Within r²SCAN, orthorhombic RhPtGe2 in No. 26 is found to have a field gradient's asymmetry (Rh) of 0.17, a field gradient Vzz (Pt) of 10.6 ×10²¹ V/m² and a field gradient's asymmetry (Pt) of 0.50.
Within G0W0@r2SCAN, orthorhombic Rb3Ti3O(PO4)3(P2O7) in No. 29 (with r2SCAN cell and atomic positions) is found to have a calculated least direct gap of 5.04 eV. Measurements on it find a band gap of 3.54 eV (orthorhombic, UV-Vis diffuse reflectance).